Calculated properties

We ran HSE on neutral antisite Si on the Sn sublattice (site 1 of 3) in Ge7 Si4 Sn3 [Imm2] (28-atom supercell) and found that its computed largest spacing between adjacent energy levels near the Fermi level is 0.673 eV and its computed energy gap between occupied and unoccupied states is 0.673 eV.

We ran B3LYP on a neutral Hg vacancy (site 2 of 3) in Hg3Zn3Se2Te4 [Pmm2] (24-atom cell) and found that its computed largest spacing between adjacent energy levels near the Fermi level is 1.430 eV and its computed energy gap between occupied and unoccupied states is 1.430 eV.

When a neutral K vacancy defect (site 1 of 2) in Fe1 K3 O9 Ta2 [P-3m1] (30-atom supercell) is calculated with r²SCAN (remark: doubtful), the computed largest spacing between adjacent energy levels near the Fermi level is 0.351 eV and the computed energy gap between occupied and unoccupied states is 0.000 eV.

When Cl-site Br in Cl1 H2 Li1 O1 [Pmma] (site fraction 1/8) is calculated with MS1, the computed largest spacing between adjacent energy levels near the Fermi level is 5.905 eV and the computed energy gap between occupied and unoccupied states is 5.905 eV.

When C substituting for N in CaSnN2 [I-42d] (1 in 16) is calculated with rSCAN, the computed largest spacing between adjacent energy levels near the Fermi level is 0.948 eV and the computed energy gap between occupied and unoccupied states is 0.948 eV. When undoped CaSnN2 (R-3m) is measured, the band gap is 2.3 eV (UV-vis diffuse reflectance).

When Hf-site In in CdI2-type hafnium(IV) selenide (with 5.56% indium) is calculated with r²SCAN+rVV10, the computed largest spacing between adjacent energy levels near the Fermi level is 0.780 eV and the computed energy gap between occupied and unoccupied states is 0.000 eV. As measured, undoped HfSe2 (CdI2-type layered hexagonal, P-3m1) has a band gap of 1.22 eV (single crystal, 300 K, optical absorption).

We ran DD-RSH-CAM on a neutral F vacancy defect (site 1 of 3) in F7 Fr1 Y2 [Cmmm] (30-atom supercell) and found that its computed largest spacing between adjacent energy levels near the Fermi level is 7.745 eV, its computed energy gap between occupied and unoccupied states is 3.236 eV, its total magnetization of the cell is 1 μB and its largest local magnetic moment (spin contribution) is 0.045 μB.

We ran DD-r²SCANH on a neutral H interstitial in KMgH9C2O10 [P-1] (46-atom cell) and found that its computed largest spacing between adjacent energy levels near the Fermi level is 7.623 eV, its computed energy gap between occupied and unoccupied states is 7.623 eV, its total magnetization of the cell is 1 μB and its largest local magnetic moment (spin contribution) is 0.703 μB.

When Cd1 Mg3 O6 Zn2 [C222] is calculated with HSE, the computed largest spacing between adjacent energy levels near the Fermi level is 3.180 eV and the computed energy gap between occupied and unoccupied states is 3.180 eV.

When cinnabar (mercuric sulfide) is calculated with vdW-DF-cx, the computed largest spacing between adjacent energy levels near the Fermi level is 0.700 eV and the computed energy gap between occupied and unoccupied states is 0.700 eV. As measured, it has a band gap of 2.0 eV.

We ran HISS on MgCd2HgS4 [Pm] and found that its computed largest spacing between adjacent energy levels near the Fermi level is 2.553 eV and its computed energy gap between occupied and unoccupied states is 2.553 eV.

When ordered SrS0.25Se0.75 [P2/c] is calculated with DD-PBE0, the computed largest spacing between adjacent energy levels near the Fermi level is 3.601 eV and the computed energy gap between occupied and unoccupied states is 3.601 eV.

When Mo-site Ta in powellite (calcium molybdenum oxide) (site fraction 1/8) is calculated with r²SCANh (remark: doubtful: the run may have ended in a false, metastable or unconverged electronic or spin state), the computed largest spacing between adjacent energy levels near the Fermi level is 3.937 eV, the computed energy gap between occupied and unoccupied states is 0.000 eV and the largest local magnetic moment (spin contribution) is 0.154 μB. Experimentally, undoped CaMoO4 (tetragonal scheelite, I41/a) has a band gap of 3.79 eV (powder, UV-vis diffuse reflectance).

When neutral antisite Ag on the Ca sublattice in Ag1 Ca1 F3 [R3c] (30-atom supercell) is calculated with GGA-PBEsol, the computed largest spacing between adjacent energy levels near the Fermi level is 1.591 eV and the computed energy gap between occupied and unoccupied states is 0.160 eV.

We ran HSE on F substituting for O (2-fold site) in CaGa2As2O7 [R32] (1 in 21) and found that its computed largest spacing between adjacent energy levels near the Fermi level is 3.906 eV, its computed energy gap between occupied and unoccupied states is 0.728 eV, its total magnetization of the cell is 1 μB and its largest local magnetic moment (spin contribution) is 0.060 μB.

When N-site O (site 5 of 7) in Ga2 In1 N7 Sc4 [I4mm] (with 14.3% oxygen) is calculated with TASK, the computed largest spacing between adjacent energy levels near the Fermi level is 1.454 eV and the computed energy gap between occupied and unoccupied states is 0.000 eV.

We ran HSE on Al3 N2 P1 [I-4m2] and found that its computed largest spacing between adjacent energy levels near the Fermi level is 0.918 eV and its computed energy gap between occupied and unoccupied states is 0.918 eV.

When a neutral Br vacancy defect in ordered AlSCl0.5Br0.5 [Cm] (36-atom supercell) is calculated with LDA (remark: doubtful), the computed largest spacing between adjacent energy levels near the Fermi level is 1.425 eV.

We ran HSE on ordered Cd0.5Hg0.5Te [I-42d] and found that its computed largest spacing between adjacent energy levels near the Fermi level is 0.656 eV and its computed energy gap between occupied and unoccupied states is 0.656 eV.

We ran HSE on Ni-site Cu in La2 Ni1 O6 Pt1 [C2/m] (site fraction 1/4) (remark: not the ground state; doubtful) and found that its computed largest spacing between adjacent energy levels near the Fermi level is 2.117 eV.

When Cd-site Tl (site 2 of 4) in ordered CdS0.75Te0.25 [Pm] (site fraction 1/16) is calculated with r²SCAN+D4, the computed largest spacing between adjacent energy levels near the Fermi level is 0.718 eV and the computed energy gap between occupied and unoccupied states is 0.000 eV.

We ran rVV10 on I substituting for Se (site 4 of 4) in WMoSe4 [R3m] (1 in 16) and found that its computed largest spacing between adjacent energy levels near the Fermi level is 0.543 eV and its computed energy gap between occupied and unoccupied states is 0.000 eV. In the lab, Mo0.5W0.5Se2 (monolayer, P63/mmc) shows an optical gap of 1.65 eV (monolayer, 12 K, photoluminescence).

We ran HSE on Sn-site Ir in pyrite-type stannic oxide [Pa-3] (site fraction 1/8) (remark: doubtful) and found that its computed largest spacing between adjacent energy levels near the Fermi level is 1.457 eV. In the lab, SnO2 (P42/mnm) shows a band gap of 3.5 eV (n-type electrode).

When Sn substituting for P in CsNaCuP [P21/m] (1 in 8) is calculated with r²SCANh (remark: doubtful), the computed largest spacing between adjacent energy levels near the Fermi level is 0.636 eV.

When Cu1 K1 S1 [P6_3/mmc] is calculated with r²SCAN+D4, the computed largest spacing between adjacent energy levels near the Fermi level is 0.906 eV and the computed energy gap between occupied and unoccupied states is 0.906 eV.

We ran r²SCAN on O-site Se (site 4 of 4) in Cu2 O10 P2 U1 [C2/m] (site fraction 1/20) (remark: doubtful) and found that its computed largest spacing between adjacent energy levels near the Fermi level is 0.549 eV.

We ran LC-ωPBE on a neutral O interstitial in Cd2SSe [R3m] (48-atom cell) and found that its computed largest spacing between adjacent energy levels near the Fermi level is 6.168 eV and its computed energy gap between occupied and unoccupied states is 6.168 eV.

When ordered AlTeCl0.5I0.5 [Cm] is calculated with MN15, the computed largest spacing between adjacent energy levels near the Fermi level is 4.167 eV and the computed energy gap between occupied and unoccupied states is 4.167 eV.

We ran r²SCAN+rVV10 on Pb-site Sc in tetragonal lead titanium oxide (site fraction 1/8) and found that its computed largest spacing between adjacent energy levels near the Fermi level is 2.079 eV and its computed energy gap between occupied and unoccupied states is 0.000 eV.

We ran r²SCAN on a neutral Cd vacancy defect (site 4 of 4) in Cd4 Hg3 Se2 Te5 [P1] (28-atom supercell) and found that its computed largest spacing between adjacent energy levels near the Fermi level is 0.380 eV and its computed energy gap between occupied and unoccupied states is 0.000 eV.

We ran DD-r²SCANH on a neutral Ta vacancy defect (site 1 of 2) in Mg1 O8 Ta2 Zr1 [P2] (24-atom supercell) (remark: doubtful) and found that its computed largest spacing between adjacent energy levels near the Fermi level is 2.103 eV.

When a neutral Mg vacancy defect (site 2 of 2) in Mg3 Mn1 O4 [Cmmm] (32-atom supercell) is calculated with HISS (remark: doubtful), the computed largest spacing between adjacent energy levels near the Fermi level is 3.020 eV.